Hf2TlC (P63/mmc)
functional: linear response in PBEsol
EPC constant λ: 0.16

Cu2Tl3Se3 (P4mm)
functional: linear response in PBEsol
EPC constant λ: 0.24

BeHfB (I41md)
functional: linear response in PBEsol
EPC constant λ: 0.45

Ca2C (C2/m)
functional: linear response in PBEsol
EPC constant λ: 0.26

NbTi4C4N (R-3m)
functional: linear response in PBEsol
EPC constant λ: 0.42

L10 ZnPt
functional: linear response in PBEsol
EPC constant λ: 0.15

Al4La (I4/mmm)
functional: linear response in PBEsol
EPC constant λ: 0.46

RhPb2 (I4/mmm)
functional: linear response in PBEsol
EPC constant λ: 1.61

BaAlGe (P63/mmc)
functional: linear response in PBEsol
EPC constant λ: 1.17

ordered Zr0.75Ti0.25N (R-3m)
functional: linear response in PBEsol
EPC constant λ: 0.70

In3Se4 (R-3m)
functional: linear response in PBEsol
EPC constant λ: 0.43

Zr2As3Se (P4mm)
functional: linear response in PBEsol
EPC constant λ: 0.30

IrRbAs (P4/nmm)
functional: linear response in PBEsol
EPC constant λ: 0.35

AlBe2B4 (Immm)
functional: linear response in r2SCAN
EPC constant λ: 0.55

Be2Os (Fd-3m)
functional: linear response in PBEsol
EPC constant λ: 0.52

BeCuLi4Si2 (P-6m2)
functional: linear response in r2SCAN
EPC constant λ: 0.29

NbC (P63/mmc)
functional: linear response in PBEsol
EPC constant λ: 0.76
lab value: NbC (rock salt, Fm-3m): electron–phonon coupling constant 0.6 (powder, by McMillan's formula, specific heat and Tc with McMillan formula)

BaRh2C (P4/mmm)
functional: linear response in PBEsol
EPC constant λ: 0.44

PtLaSi (P63/mmc)
functional: linear response in PBEsol
EPC constant λ: 1.14
lab value: PtLaSi (I41md): electron–phonon coupling constant 0.56 (polycrystal, by McMillan's formula, McMillan formula from Tc and Debye temperature)

Ca (P63/mmc)
functional: linear response in PBEsol
EPC constant λ: 0.16

CaLa5Sn2 (I4/mmm)
functional: linear response in PBEsol
EPC constant λ: 0.79

CuBa2S2Br2 (I4/mmm)
functional: linear response in PBEsol
EPC constant λ: 0.30

BaHg (Pm-3m)
functional: linear response in PBEsol
EPC constant λ: 0.46

AlPd2Ti2 (I4/mmm)
functional: linear response in PBEsol
EPC constant λ: 0.40